First-principles data

| Crystal | Symmetry | Method | Mean atomic volume [Å³/atom] | measured |
|---|---|---|---|---|
| K₅Li₂PrF₁₀ | Pnma | DFT-r2SCAN | 15.3 | volume = 15.47 Å³/atom (295 K, diffraction) |
| Sc8Ge3PTe4 | R-3m | DFT-r2SCAN | 23.0 | - |